Simulation summary

* Cs2TiBrI4Cl (Cm, monoclinic): HSE06+D3(BJ)-ATM calculated electronic band gap 1.5 eV
* cobalt nickel silicide (CoNiSi4) (I4_1/amd, tetragonal), (110) surface plane, 5.7 Å film: LDA N(E) within ~0.2 eV of EF 0.557 states/eV per atom
* zinc-blende aluminum antimonide, (110) surface plane, 6.6 Å film: LDA (remark: doubtful) WF 5.1 eV; vs measured: work function 4.86 eV (single crystal, (110) face, 300 K)
* GaAlInN3 (P3m1), neutral N interstitial, 24-atom cell, from the pure elements: PBEsol formation enthalpy 2.9 eV
* CsHgSb (P63/mmc), Sn substituting for Sb, 12.5% Sn: revPBE calculated highest occupied to lowest unoccupied eigenvalue gap 0.000 eV
* Ga4Sb3As (P-43m, cubic): PBEsol N(E) within ~0.4 eV of EF 0.040 states/eV per atom, ω_max(Γ) of the simulation cell 230.1 1/cm, E_mix (ref. GaAs and GaSb, both F-43m) 21.67 meV/atom
* B1 lithium chloride, Ag substitutional on Li (Ag_Li), 1 in 27: PBE0 calculated largest energy gap near the Fermi level 6.890 eV, calculated highest occupied to lowest unoccupied eigenvalue gap 6.890 eV; vs measured: undoped LiCl (Fm-3m): optical gap 8.6 eV (lowest absorption peak)
* Cu3Sn (P63/mmc), neutral Cu-on-Sn antisite, 24-atom cell: PBEsol N(E) within ~0.4 eV of EF 0.293 states/eV per atom
* MgIn2Sb (Cm), (010) surface, 10.3 Å film: PBEsol WF 4.2 eV
* Fe-Co-Pt compound FeCoPt2 (Pmmm, orthorhombic): PBE calculated electronic band gap 0.0 eV
* molybdenum mononitride (MoN) (P6_3/mmc, hexagonal), neutral N vacancy (V_N), 32-atom cell, Mo-rich: MACE-MPA-0 (machine-learned potential) formation enthalpy 0.7 eV
* rock-salt YSe (Fm-3m): rSCAN N(E) within ~0.4 eV of EF 0.475 states/eV per atom
* SnGeN2 (Ima2, orthorhombic): PBEsol average volume per atom 14 Å^3/atom
* yttrium manganese tin germanide (YMn6Sn5Ge) (P-6m2, hexagonal): PBEsol (remark: doubtful: it includes the strain energy of another functional's geometry) E_mix (ref. YMn6Sn6 and YMn6Ge6, both P6/mmm) 24.25 meV/atom
* hafnium oxide (HfO2) (Pca2_1, orthorhombic), (100) surface plane, 5.2 Å film: PBEsol mean nearest-neighbour distance 1.987 Å, vertical distance between the film's topmost and bottommost nuclei 4.477 Å, shortest interatomic distance 1.981 Å
* Ni-Cu-Al compound NiCu2Al (R-3m, rhombohedral), (11-20) surface plane, 5.2 Å film: r2SCAN (remark: doubtful: it includes the strain energy of another functional's geometry) surface formation energy 1.6 J m-2
* lanthanum yttrium oxide (LaYO3) (P2_1/m, monoclinic), (010) surface plane, 7.5 Å film: PBEsol (remark: doubtful: it includes the strain energy of another functional's geometry) surface formation energy 1.2 J m-2
* CdAsTe3 (C2/m, monoclinic): PBE+D3(BJ) N(E) within ~0.4 eV of EF 0.280 states/eV per atom
* RuNiGeSi (P21), (001) surface, 13.9 Å film: PET-OMat-S (machine-learned potential) surface formation energy 1.8 J m-2
* TiNiCd (P-62m), neutral Ni vacancy (next to 3 Cd, 2 Ni and 6 Ti), 27-atom cell: PBEsol average outward displacement of the defect's nearest neighbors 0.045 Å, maximum change in position of a host atom 0.183 Å
* Zr2NbN3 (Immm), (010) surface, 4.5 Å film: PBEsol WF 2.7 eV
* GeSb2SeTe3, Pb substitutional on Sb (Pb_Sb) (site 2 of 2) in a sheet, under +1% of biaxial strain in its plane, 1 in 8: PBEsol calculated largest energy gap near the Fermi level 0.654 eV, calculated highest occupied to lowest unoccupied eigenvalue gap 0.000 eV
* 2H graphite (carbon), neutral O interstitial defect (O_i), 48-atom cell: rVV10 maximum change in position of a host atom 0.249 Å
* magnesium zinc oxide (Mg3ZnO4) (Cmmm, orthorhombic), neutral Mg on the Zn site (Mg_Zn), under -1% of biaxial strain in the (001) plane ({110} on the underlying cubic axes), 32-atom cell, from the pure elements: SevenNet-l3i5 (machine-learned potential) formation enthalpy -2.8 eV
* Ge7C (P-43m, cubic), B substitutional on C (B_C), 1 in 4: PBEsol ΔE_sub -1.6 eV
* NaCl-type chromium monotelluride, (001) surface plane, 17.2 Å film: r²SCAN+rVV10 net spin moment 2.0 μB/atom
* hafnium zirconium selenide (HfZrSe4), neutral Hf on the Zr site (Hf_Zr) in a sheet, 24-atom cell: HSE03 calculated largest energy gap near the Fermi level 1.171 eV, calculated highest occupied to lowest unoccupied eigenvalue gap 1.171 eV
* Cu3TaSeS3 (R3m): rSCAN (remark: doubtful: it includes the strain energy of another functional's geometry) heat of formation -0.7 eV atom⁻¹
* CuInSSe (R3m, rhombohedral), (11-20) surface plane, 6.0 Å film: PBE mean nearest-neighbour distance 2.365 Å, vertical distance between the film's topmost and bottommost nuclei 4.410 Å, shortest interatomic distance 2.228 Å
* tetragonal germanium dioxide, N substitutional on O (N_O), 1 in 16: HSE06@PBE calculated highest occupied to lowest unoccupied eigenvalue gap 2.732 eV, total spin moment ms of the cell 1 μB, largest atomic spin magnetic moment 0.300 μB
* scandium gallium nitride (ScGaN2) (Pmmn, orthorhombic), (010) surface plane, 6.7 Å film: revTPSS ionisation energy 4.1 eV
* Ta-Mo compound TaMo4 (Fmmm, orthorhombic): SevenNet-l3i5 (machine-learned potential) heat of formation -0.1 eV atom⁻¹